{"formula": "CaCu3Al2", "sg": "No. 191", "xc": "r2SCAN", "mean atomic volume [Å3/atom]": 16.1}
{"formula": "C26H30I6N4S2", "sg": "P-1", "xc": "r2SCAN+rVV10", "mean atomic volume [Å3/atom]": 12.2}
{"formula": "C4H16B2N2", "sg": "P-1", "xc": "r2SCAN+rVV10", "mean atomic volume [Å3/atom]": 7.5, "observed": "volume = 8.20 Å³/atom (103 K, diffraction)"}
{"formula": "TaNiAs2", "sg": "No. 164", "xc": "r2SCAN", "mean atomic volume [Å3/atom]": 15.8}
{"formula": "TlMnMoF6", "sg": "No. 163", "xc": "r2SCAN+U", "mean atomic volume [Å3/atom]": 18.1}
{"formula": "Ca3Pt7Al2", "sg": "R-3m", "xc": "r2SCAN", "mean atomic volume [Å3/atom]": 18.2}
{"formula": "La3PtGe3", "sg": "C2/m", "xc": "r2SCAN", "mean atomic volume [Å3/atom]": 25.3}
{"formula": "IrTe7Cl7", "sg": "No. 2", "xc": "r2SCAN+rVV10", "mean atomic volume [Å3/atom]": 28.5}